Calculated properties

PBE predicts that a sheet of MgSc₂Se₄ has an EA of 4.20 eV.
PBEsol gives Hg2ZnTe3 (space group C2) (+2% biaxial strain in the (100) plane) a softest optical mode frequency at q = 0 (negative if unstable) of 23.89 cm⁻¹.
MS2 gives GeSi5C5Sn (space group R3) (+1% biaxial strain in the (0001) plane) a calculated minimum direct band gap of 2.413 eV.
PBE predicts that GeSi2O6 (space group C2) (+0.5% biaxial strain in the (010) plane) has a ΔE vs. the undeformed cell of 0.127 meV atom⁻¹ and an average in-plane normal stress (+ tensile, − compressive) of 0.531 GPa.
LDA gives hexagonal MoReP₂Cl₂ (space group P6̄m2, No. 187) (at 2 GPa) a near-Fermi-level density of states (DOS, window half-width ≈ 0.2 eV) of 0.828 states/eV per atom.
PBE gives Sr2Ti2O3Se3 (space group Cmmm) (at 1.5 GPa) a maximum distance from O to its first-shell neighbors of 1.947 Å and a volumetric change of -1.630 %.
PBE predicts that MnCoB8 (space group P2/m) (+1.5% biaxial strain in the (001) plane) has a maximum distance from Mn to its first-shell neighbors of 2.297 Å and a lattice strain Δd/d0 of the (001) planes of -0.612 %.
HSE06 gives orthorhombic AgAuS (space group Cmcm, No. 63) a calculated minimum direct band gap of 0.831 eV.
r2SCAN gives orthorhombic Fe₂CrO₄ (space group Imma, No. 74) a near-Fermi-level density of states (DOS, window half-width ≈ 0.4 eV) of 0.447 states/eV per atom, a spin polarisation near the Fermi level of 15.62 % and a largest local spin magnetic moment μ_spin of 3.777 Bohr magnetons.
PBE+D3(BJ) predicts that trigonal VPtS₂Se₂ (space group P3̄m1, No. 164) has a cell length a of 3.514 Å, a c of 20.98 Å, a mass per unit volume of 6.930 g/cc, a mean NN distance of 2.439 Å, a shortest V nearest-neighbour distance of 2.413 Å and a maximum distance from V to its first-shell neighbors of 2.511 Å.
SevenNet-0 (machine-learned potential) predicts that orthorhombic Lu₂Zr₃Al₃ (space group Amm2, No. 38) (remark: doubtful: it relaxed to a cell whose proportions differ from the given one's by over 8%) has a volume per atom of 21.7 Å³/atom.
PBEsol predicts that trigonal PtCo₅Pd₂ (space group P3m1, No. 156) has a calculated energy band gap of 0.00 eV.
PBEsol gives In3GaSbBi3 (space group Pmm2) (+1% uniaxial strain along [100], other dimensions held) (remark: doubtful) a near-Fermi-level density of states (DOS, window half-width ≈ 0.2 eV) of 0.316 states/eV per atom.
r2SCAN gives tetragonal NaFe₃F₁₀ (space group I4̄2m, No. 121) a calculated band gap on the k-point mesh, which may exceed the true gap (0 if below 0.1 eV) of 2.75 eV.
LDA gives L12 Ag₃In (remark: doubtful) a Fermi velocity averaged over the Fermi surface of 12.84 10⁵ m/s.
LDA gives cubic FeSb₂ (space group Pa3̄, No. 205) a near-Fermi-level density of states (DOS, window half-width ≈ 0.4 eV) of 1.255 states/eV per atom, a spin polarisation near the Fermi level of -54.71 % and a largest local spin magnetic moment μ_spin of 1.483 Bohr magnetons.
In the lab, Pt (Fm-3m) shows a volume of 15.08 Å³/atom (diffraction). EAM (force field) gives Pt a volume per atom of 15.1 Å³/atom.
mBJ predicts that BeCd2ZnSe4 (space group Pm) (+0.75% biaxial strain in the (100) plane) has a calculated energy band gap of 2.22 eV.
PBE predicts that monoclinic SiGeO₄ (space group P2₁/c, No. 14) has a total (electronic + ionic) dielectric constant of 13.9.
When unstrained MnFeCoSn (F-43m) is measured, the saturation moment per atom is 1.025 μB (5 K, SQUID-VSM magnetometry). PBEsol predicts that cubic MnFeCoSn (space group F4̄3m, No. 216) (uniaxially strained by -2.25% along [110], zero transverse strain) has a total magnetic moment per atom of 1.02 μB per atom.
MACE-MPA-0 (machine-learned potential) gives Ni3In3Sn2 (space group Pmm2) a softest optical mode frequency at q = 0 (negative if unstable) of -72.38 cm⁻¹.
Experiment gives ScB2 (AlB2 type, P6/mmm) at ambient pressure a = 3.148 Å (X-ray powder diffraction). Experiment gives ScB2 (hexagonal, P6/mmm) at ambient pressure a density of 3.67 g/cm³ (theoretical density). PBE gives AlB2-type ScB₂ (space group P6/mmm, No. 191) (at 12 GPa) a cell length a of 3.091 Å, a c of 3.449 Å, a mass per unit volume of 3.873 g/cc, a mean NN distance of 2.017 Å, a shortest Sc nearest-neighbour distance of 2.482 Å and a maximum distance from Sc to its first-shell neighbors of 2.482 Å.
revPBE predicts that orthorhombic Ru₅Co₃Ni₂ (space group Cmmm, No. 65) has a Fermi-level density of states of 1.224 states/eV per atom, a spin polarisation near the Fermi level of -5.80 % and a largest local spin magnetic moment μ_spin of 1.108 Bohr magnetons.
PBE predicts that Tb3Mn4Ge2Si2 (space group Immm) has an E_f of -0.41 eV atom⁻¹.
Measurements on BP (zinc-blende, F-43m) at ambient pressure find an electronic permittivity of 8.2. LDA gives wurtzite BP (at 7.5 GPa) a softest optical mode frequency at q = 0 (negative if unstable) of 209.6 cm⁻¹ and a relative permittivity εr (electronic contribution, averaged over directions) of 9.155.
rVV10 predicts that monoclinic MoSnS₄ (space group P2/m, No. 10) has a calculated energy band gap of 0.00 eV.
PBEsol predicts that monoclinic BaHfGe₂Cl (space group Cc, No. 9) has a near-Fermi-level density of states (DOS, window half-width ≈ 0.2 eV) of 0.406 states/eV per atom.
PBE predicts that Zr3Ge3N8 (space group C2) has a me* of 0.75 m_e.
When YAlO3 (Pnma) is measured, the static permittivity is 16 (300 K, at 10 GHz). PBEsol predicts that tetragonal YAlO₃ (space group I4/mcm, No. 140) has a total (electronic + ionic) dielectric constant of 28.9.
r2SCAN predicts that rhombohedral K₃Cu₃As₂ (space group R3̄m, No. 166) ((0001)-plane biaxial strain: -3%) has a hole conductivity effective mass (directional harmonic mean) of 0.660 m_e, a ΔE vs. the undeformed cell of 7.417 meV atom⁻¹ and an average in-plane normal stress (+ tensile, − compressive) of -1.605 GPa.
vdW-DF predicts that tetragonal SnGeSi₂N₄ (space group I4̄, No. 82) has a near-Fermi-level density of states (DOS, window half-width ≈ 0.2 eV) of 0.080 states/eV per atom.
r2SCAN+rVV10 predicts that HfVSe4 (space group P2/m) has a near-Fermi-level density of states (DOS, window half-width ≈ 0.2 eV) of 0.346 states/eV per atom, a spin polarisation near the Fermi level of 64.32 % and a largest local spin magnetic moment μ_spin of 1.474 Bohr magnetons.